Computed values

According to HSE06@PBE, a neutral oxygen vacancy defect in tetragonal lanthanum orthoniobate (24-atom cell) has a computed largest Eg near the Fermi energy of 3.687 eV and a computed electronic gap between occupied and empty levels of 2.233 eV. In experiments on LaNbO4 (C2/c), the optical gap is 4.35 eV (from a fit that allows for excitons, at an unstated temperature, by diffuse reflectance, on a powder).

At the PBE level, a tantalum-on-niobium substitution in niobium(IV) oxide [No. 88] (1 in 8) shows a computed largest Eg near the Fermi energy of 1.488 eV and a computed electronic gap between occupied and empty levels of 0.000 eV. As measured, NbO2 (distorted rutile (tetragonal), I41/a) has a band gap of 0.76 eV (film, 300 K, spectroscopic ellipsometry and absorption spectroscopy).

According to PBEsol, a germanium-on-phosphorus substitution (next to 3 Al and 1 In) in CuPt-ordered In0.5Al0.5P (1 in 14) has a computed largest Eg near the Fermi energy of 1.268 eV and a computed electronic gap between occupied and empty levels of 0.000 eV. As measured, In0.5Al0.5P (alloy, F-43m) has a smallest direct gap of 2.61 eV (film, 6e+17 carriers per cm³, p-type cladding layer in laser structure, photoreflectance).

According to r2SCAN+rVV10, a phosphorus-on-oxygen substitution (site 1 of 4) in Y2TaNbO8 [No. 5] (1 in 16) has a computed largest Eg near the Fermi energy of 1.291 eV and a computed electronic gap between occupied and empty levels of 0.929 eV.